DFT results

According to LDA, neutral titanium on the hafnium site (Ti$_{\mathrm{Hf}}$) in HfTiN in Cmmm, no. 65 (24-atom simulation cell) has a density of states within about 0.4 eV of the Fermi level of 0.499 states/eV per atom.
According to PBEsol, HgZn$_{5}$Te$_{6}$ (0 1 0) in Cm, no. 8 (film 19.5 angstroms in thickness) has an ionization energy of 5.04 eV.
According to r2SCAN+D3(BJ), the (1 1 0) surface of beta-brass (CuZn) in Pm$\bar{3}$m, no. 221 (film 8.4 angstroms in thickness) (remark: doubtful: it includes the strain energy of another functional's geometry) has a surface energy of 1.76 J/m2.
At the PBEsol level, cotunnite-type lead(II) fluoride shows a lattice constant a of 6.394 Å, a lattice constant b of 3.857 Å, a lattice constant c of 7.651 Å, a density of 8.631 g/cm³, a mean distance to the nearest neighbour of 2.415 Å and a shortest distance between two atoms of 2.402 Å. As measured, it has a = 6.447, b = 3.902, c = 7.651 Å (cotunnite (alpha), powder, 300 K, Pnma setting, x-ray diffraction, on the paper's own axes) and a density of 8.445 g/cm³ (orthorhombic).
According to r²SCAN, Ba$_{2}$Ni$_{5}$Ge$_{4}$ in C2/m, no. 12 has a density of states within about 0.4 eV of the Fermi level of 0.556 states/eV per atom.
At the HSE06@PBE level, a nanosheet of PTeAsSe$_{2}$ in Cm, no. 8 (1 ML) (remark: doubtful: the k-points may have missed a band edge, or a crossing of bands) shows an ionization energy of 4.83 eV.
According to PET-OMat-S (machine-learned potential), Mg2Si2As3P in C2 has an energy of formation of -0.33 eV/atom.
According to PBE, Heusler MnNi$_{2}$Sb (1 1 0) in Fm$\bar{3}$m, no. 225 (film 8.4 angstroms in thickness) has a calculated band gap of 0.00 eV.
According to r2SCAN+D3(BJ), orthorhombic lanthanum scandate (1 0 0) in Pnma, no. 62 (film 8.6 angstroms in thickness) has a surface energy of 1.48 J/m2.
According to r²SCAN, cobalt-site platinum (Pt$_{\mathrm{Co}}$) (next to 12 Co) in FeCo$_{3}$ in P4/mmm, no. 123 (1 of 24 replaced) has a lattice constant a of 2.485 Å, a lattice constant c of 7.311 Å, a mean distance from the doped site to its 12 nearest neighbours of 2.532 Å and a change in volume per atom of 1.758 %.
At the rev-vdW-DF2 level, WMoTe4 in P-6m2 shows a bulk modulus of 40 GPa.
At the revPBE level, ZrTi$_{2}$N$_{2}$O (1 1 0) in I4mm, no. 107 (film 4.4 angstroms in thickness) shows a calculated band gap of 0.00 eV.
According to LDA, FeB-type TiSi in Pnma has a volume of 14.2 Å³/atom.
According to PW91, LaYZr$_{2}$O$_{7}$ in Imma, no. 74 (remark: doubtful: it includes the strain energy of another functional's geometry) has an energy of mixing from La2Zr2O7 and Y2Zr2O7 in the Fd-3m structure of 3.321 meV/atom.
According to PW91, LaRu$_{2}$P$_{2}$ in I4/mmm, no. 139 has a density of states within about 0.2 eV of the Fermi level of 0.545 states/eV per atom.
According to r²SCAN, Ga substituting for Co (next to 6 Co, 3 Fe and 3 Ni) in FeCo4Ni3 in P3m1 (25% Ga) has a density of states within about 0.4 eV of the Fermi level of 0.865 states/eV per atom, a spin polarisation near the Fermi level of -65.12 %, a net spin moment of the cell of 9.954 μB and a largest spin moment on one atom of 2.595 μB.